CaY in Pm3̄m
functional: DFT-PBE
formation energy: 0.17 eV atom⁻¹

Cu₂ZnCl₄ in I4̄2m
functional: DFT (r2SCAN)
crystal density: 3.67 g/cm³
decomposition energy (negative if stable): 27 meV/atom
E_coh: 2.98 eV atom⁻¹

LuCu₂ScS₄ in Pmc2₁
functional: hybrid DFT (HSE06)
computed energy gap: 2.36 eV

EuIr₃B₂ in P6/mmm
functional: DFT (r2SCAN)
formation energy: -0.65 eV atom⁻¹

RbLuSe2 in R-3m
functional: DFT-PBE
mean atomic volume: 30.0 Å³ per atom
expt.: volume 29.06 Å³/atom (153 K, diffraction)

fluorite-type RhH₂
functional: DFT (r2SCAN)
decomposition energy (negative if stable): 22 meV/atom
density of states at the Fermi level: 0.24 per eV per atom

pyrite-type MgO₂
functional: DFT (r2SCAN)
mean atomic volume: 9.4 Å³ per atom

CuNbS₃ in P2₁/m
functional: the learned potential PET-MAD, at its own relaxed structure and not DFT's
equilibrium volume predicted by a machine-learned interatomic potential: 20.34 Å³ per atom
formation energy from a machine learning potential at its own optimized geometries: -0.851 eV atom⁻¹
energy relative to competing phases from a machine-learning potential at its own optimized geometries: 35 meV/atom

KIrBi in P2₁3
functional: DFT (r2SCAN)
magnetic moment per atom: 0.00 μ_B/atom

Nd₃O₄Cl in Pmma
functional: DFT (r2SCAN)
mean atomic volume: 16.4 Å³ per atom

La₄Mn₃I in Im3̄m
functional: DFT-PBE
computed energy gap: 0.00 eV

Si₃H₂ in Pmna
functional: DFT-PBE
mean atomic volume: 18.7 Å³ per atom